| compound | symmetry | system | theory | remark | result | experiment |
|---|---|---|---|---|---|---|
| rhombohedral Zn₄BeSSe₄ | R3m | - | MACE-MPA-0 (machine-learned potential) | - | formation energy from the elements -0.73 eV/atom | - |
| ScMo5 | Cmmm | - | vdW-DF-cx | - | near-Fermi-level density of states (DOS, window half-width ≈ 0.2 eV) 0.597 states/eV per atom | - |
| cubic TiW₃ | Pm-3n | - | r2SCAN | - | atomic volume 16.1 Å³ per atom | - |
| rhombohedral AuK₅P₂ | R-3m | - | PBEsol | - | Hill-averaged shear modulus GH 9.12 GPa; VRH Young's modulus 24.03 GPa; elastic constant C11 38.60 GPa; elastic constant C12 19.05 GPa; elastic constant C13 6.63 GPa | - |
| rhombohedral perovskite potassium niobate | - | - | WC | - | formation energy from the elements -2.63 eV/atom | KNbO3 (orthorhombic perovskite, Amm2): formation enthalpy -1336 kJ/mol, or -2.769 eV/atom (powder, 298 K, oxide melt solution calorimetry with thermochemical cycle) |
| W4Si3C | Fmm2 | - | PET-MAD-S 1.6 (machine-learned potential) | - | atomic volume 13.9 Å³ per atom | - |
| rhombohedral Zn₂BeMgTe₄ | R3m | (10-10)-plane biaxial strain: -2.4% | HISS | - | computed E_gap 2.85 eV | - |
| rhombohedral Al₂O₃ (alumina) | R3m | (0001)-plane biaxial strain: -1.5% | PBEsol | - | E_strain 7.808 meV/atom; average in-plane stress (tensile positive) -9.063 GPa | - |
| Rb5LiO6 | Imm2 | - | MACE-MPA-0 (machine-learned potential) | - | atomic volume 21.7 Å³ per atom | - |
| trigonal NaKTeBr₆ | P312 | - | LDA | - | Hill-averaged shear modulus GH 2.60 GPa; VRH Young's modulus 7.43 GPa; elastic constant C11 24.15 GPa; elastic constant C12 18.92 GPa; elastic constant C13 13.78 GPa | - |
| AlBAsSb | Pmm2 | - | PBEsol | - | atomic volume 20.6 Å³ per atom | - |
| TiZr2N | Immm | - | PBEsol | without LO-TO splitting | top zone-centre optical mode 643 cm-1 | - |